Calculations on AgIr3 (Pm-3m) with PBEsol yield a bulk modulus of 300 GPa. With PBEsol, we obtain for SrCd4 (I4/mmm) a bulk modulus of 45 GPa. Calculations on MgZnO2 (P4/mmm) with PBEsol yield a bulk modulus of 173 GPa. With EAM (force field), we obtain for Pt2CuAl (P3m1) a bulk modulus of 161 GPa. Calculations on Mg3CdO4 (Pm-3m) with PBEsol yield a bulk modulus of 155 GPa. Calculations on KO (P6_3/mmc) with PET-OMAD-S (machine-learned potential) yield a bulk modulus of 34 GPa. With PBEsol, we obtain for GaP a bulk modulus of 85 GPa. Measurements on GaP (F-43m) find a bulk modulus of 89 GPa (cubic). With PET-OMAD-S (machine-learned potential), we obtain for Al4As3Sb (P3m1) a bulk modulus of 62 GPa. With PBEsol, we obtain for cubic SrF2 a bulk modulus of 74 GPa. Experimentally, it has a bulk modulus of 74 GPa. Calculations on rock-salt ZrC (Fm-3m) (at 6 GPa) with PET-OMAD-S (machine-learned potential) yield a bulk modulus of 232 GPa. Experimentally, ZrC (Fm-3m) at ambient pressure has a bulk modulus of 220 GPa (single crystal, 298 K). Calculations on PtAg3 (Pmmm) with PET-MAD-S 1.6 (machine-learned potential) yield a bulk modulus of 110 GPa. Calculations on Ti2TaAl5 (P4/mmm) with PET-OMAD-S (machine-learned potential) yield a bulk modulus of 112 GPa. Calculations on CaB6 (Pm-3m) with PBEsol yield a bulk modulus of 153 GPa. Measurements on it find a bulk modulus of 170 GPa (powder, synchrotron XRD in a diamond anvil cell at room temperature). With MACE-MPA-0 (machine-learned potential), we obtain for Li6BiSb (P4/mmm) (1/1 SL) a bulk modulus of 30 GPa. Calculations on CaAuSb (P6_3/mmc) with PBEsol yield a bulk modulus of 59 GPa. With PET-OMAD-S (machine-learned potential), we obtain for Ti2NbB6 (R-3m) a bulk modulus of 231 GPa.